First-principles data

Q: What does MACE-MPA-0 (machine-learned potential) give for a 2D sheet of VCrBr<sub>3</sub>Cl<sub>3</sub>?
A: The E<sub>form</sub> is -1.17 eV atom⁻¹.

Q: What does DFT-r2SCAN give for Ba<sub>2</sub>MnSnO<sub>6</sub> in P-3m1 (remark: doubtful: it includes the strain energy of another functional's geometry)?
A: The E<sub>form</sub> is -2.41 eV atom⁻¹.

Task: estimate the PBE+D3 result for MgGeCSe in Pmm2 (remark: doubtful: the gap is so narrow that the bands may be inverted).
Answer: m<sub>e</sub>* 0.34 m₀

Task: estimate the WC result for the (100) facet of CoCuGe<sub>2</sub> in Pmn2<sub>1</sub> (8.7-Å-thick slab).
Answer: vacuum work function 4.65 eV

Task: estimate the DFT-r2SCAN result for LiLaCdP2 in Pmmm.
Answer: E<sub>form</sub> -0.86 eV atom⁻¹

Task: estimate the DFT-r2SCAN result for As<sub>Sn</sub> (site 1 of 2) in Ag<sub>5</sub>HgSn<sub>2</sub> in Pm (1 in every 8 substituted).
Answer: density of states N(E) averaged over approximately E<sub>F</sub> ± 0.4 eV 0.260 states/eV per atom

Q: What does DFT (LDA) give for InAl<sub>2</sub>N<sub>3</sub> in Cm?
A: The lattice parameter along the a axis is 11.90 Å, the lattice constant b is 3.210 Å and the cell parameter along the c axis is 7.612 Å.

Task: estimate the WC result for Cl<sub>C</sub> in rock-salt TaC (1 in every 16 substituted).
Answer: density of states N(E) averaged over approximately E<sub>F</sub> ± 0.4 eV 0.304 states/eV per atom

Task: estimate the DFT (LDA) result for a sheet of α-GeSe in Pnma (4 layers).
Answer: m<sub>e</sub>* 0.17 m₀

Task: estimate the rSCAN result for the (010) facet of GaAl<sub>2</sub>AsSb<sub>2</sub> in Imm2 (19.1-Å-thick slab) (remark: doubtful: it includes the strain energy of another functional's geometry).
Answer: surface energy γ 0.66 J m⁻²

Task: estimate the HSE03 result for Al5In3N8 in Cm.
Answer: calculated band gap 2.61 eV

Task: estimate the PBE0@PBE result for the (11-20) facet of CuPt-ordered GaP<sub>0.5</sub>As<sub>0.5</sub> in R3m (3.9-Å-thick slab).
Answer: calculated band gap 3.10 eV
As measured, bulk GaP0.5As0.5 (alloy, F-43m) has a band gap of 2.0 eV (300 K).